Calculated properties

Formula  Symmetry  Case  Theory  Remark  Result  measured
Ga4Al3Ge14P7  Pmm2  -  HSE06  -  calculated bandgap 0.97 eV  -
K2AuBi  Cmcm  -  r2SCAN+rVV10  -  net magnetization 0.00 μB/atom  -
Tc5Si3  P4/mmm  -  r²SCAN  -  atomic volume 13.1 Å3/atom  -
K2Pt3SnS6  R-3m  (0001) surface  r2SCAN+rVV10  -  IP 3.35 eV  -
alumina (Al2O3)  C2/m  -  r²SCAN  -  atomic volume 13.1 Å3/atom  Al2O3 (R-3c): volume = 8.50 Å³/atom (diffraction)
Nb6NiAl  Pm-3  -  anisotropic Eliashberg theory in PBEsol  -  superconducting transition temperature from anisotropic Eliashberg theory 23.7 K  -
In4S5  C2/m  -  r2SCAN+rVV10  -  E_form -0.68 eV atom⁻¹  -
Mn2Fe3Rh3  P-4m2  -  r²SCAN  -  atomic volume 13.4 Å3/atom  -
PrHf2F11  Ibam  -  r²SCAN  4f levels left out  calculated bandgap 7.33 eV  -
Ta6InSb  Pm-3  (100) surface  PBEsol  -  work function φ 4.27 eV  -
K6Mg3As4S13  R3c  -  HSE06  -  calculated min. direct gap 3.20 eV; volumetric mass density 2.30 g/cm³; energy above the convex hull of competing phases 37 meV per atom  -
Pr2MgNiO6  R-3  element: Ni  r2SCAN, harmonic  -  r2SCAN wavenumber of the lowest Γ-point optical phonon (negative when imaginary) 77 1/cm; r2SCAN maximum zone-center phonon frequency without the nonanalytic correction 707 1/cm; lowest r2SCAN vibrational frequency among modes that double the unit cell (negative for an imaginary mode) 73 1/cm; r²SCAN minimum phonon frequency (negative if imaginary, otherwise set to 0) 0 1/cm; highest frequency in the r²SCAN phonon dispersion 719 1/cm; average phonon frequency (r2SCAN) 357 1/cm  -
SrPt2Al  R-3m  -  PBEsol  -  shear modulus μ 33 GPa; Young's modulus of elasticity 86 GPa  -
CaSnTe2  Pm  -  r²SCAN  -  electronic dielectric constant 20.48  -
NiPt3P8  R-3  -  r²SCAN  -  shear modulus μ 129 GPa; Young's modulus of elasticity 311 GPa  -
Zr5N4  P-3m1  -  Meep, on r2SCAN+D4  -  wire-grid PER at 193 nm 30.3 dB; optical transmission through the wire-grid polarizer (WGP) at 193 nm 27 %  -
LaAlS3  Pnma  -  time-dependent r2SCAN  -  TDDFT principal electron energy-loss peak position 22.2 eV  -
CaGdCo4As4  P4/mmm  -  r²SCAN  the magnetic order is undecided  maximum on-site magnetic moment 7.07 Bohr magnetons; saturation magnetisation μ_0M_s 0.77 T; abs(P(EF)) 11 %; FM stabilisation energy against the most favourable competing order 2 meV per magnetic atom  -
Ag2SiSeS2  Cmc21  -  HSE06  -  calculated bandgap 2.16 eV  -
Pd5Te4  Pmm2  -  r²SCAN  -  atomic volume 23.0 Å3/atom  -
Hf3VB8  P6/mmm  spin-orbit: if heavy  the Boltzmann equation for a metal (on r2SCAN's electron-phonon coupling, with PBEsol's spin-orbit correction)  -  ρph(300 K) 12.76 μΩ cm; ρph(300 K) along the best-conducting direction (r2SCAN, SOC-corrected where applicable) 10.99 μΩ cm; r2SCAN electrical resistivity anisotropy ratio (max/min, including any SOC correction) 1.72; electronic mean free path ℓ at room temperature from r²SCAN, with any spin–orbit coupling correction included 14.4 nm; τ_Drude (300 K, r2SCAN, SOC-corrected where applicable) 18.0 fs; r2SCAN resistivity of a square wire of width 8 nm at room temperature, including any spin-orbit correction 25.8 μΩ cm  -
Ge3W4Te8I6  P312  -  r2SCAN+rVV10  -  net magnetization 0.00 μB/atom  -
neodymium oxytungstate (Nd2WO6)  C2/c  -  r2SCAN+U with the gap of HSE06, with independent particles  -  extinction coefficient κ of the film at a wavelength of 193 nm 0.74; film n at 193 nm 2.38  -
MoGeSi  P3_212  (11-21) surface  r²SCAN  -  work function φ 4.43 eV  -
CaNiSi2O6 clinopyroxene  -  -  r2SCAN+U  -  atomic volume 10.9 Å3/atom  volume = 10.88 Å³/atom (diffraction)
SmRhSe3  Pnma  -  r²SCAN  -  E_form -1.34 eV atom⁻¹  -
CaTi(BO3)2  R-3  temperature: 300  r²SCAN  -  lattice contribution to the thermal conductivity at room temperature, maximized over direction (Boltzmann equation, r2SCAN functional) 10.16 W m⁻¹ K⁻¹; r2SCAN-BTE orientationally averaged lattice thermal conductivity at room temperature in the isotopically pure limit 9.02 W m⁻¹ K⁻¹; proportion of heat-carrying phonon scattering due to four-phonon interactions in an r2SCAN BTE calculation at room temperature 4.7 %; mean free path above which phonons carry half of the heat at room temperature (Boltzmann transport, r²SCAN) 22.7 nm; lattice contribution to the thermal conductivity along a at room temperature (Boltzmann transport, r2SCAN functional) 10.16 W m⁻¹ K⁻¹; lattice thermal conductivity along the b axis at room temperature (BTE, r2SCAN) 10.16 W m⁻¹ K⁻¹  -
MgAuGa  Pnma  (112) surface  r²SCAN  -  work function φ 4.13 eV  -
PrOs2  Fd-3m  -  r²SCAN  4f moments left out  net magnetization 0.00 μB/atom  PrOs2 (P63/mmc): saturation moment per atom = 0.333 μB (0 K)
CuGaGe2P4  I-42m  -  r2SCAN+rVV10  -  bulk modulus B 94 GPa  -
Te9S  P3_121  temperature: 300  Boltzmann equation in r2SCAN+rVV10  -  direction-averaged lattice contribution to the thermal conductivity at room temperature from Boltzmann transport theory at the r2SCAN level 1.06 W m⁻¹ K⁻¹; mean phonon Γ/ω at room temperature (r2SCAN BTE) 2.18 %; r2SCAN BTE coherent share of κ_lat at room temperature 16.68 %  -
HfMo2O5  Cmcm  -  r2SCAN+U  -  volumetric mass density 6.85 g/cm³; energy above the convex hull of competing phases 121 meV per atom  -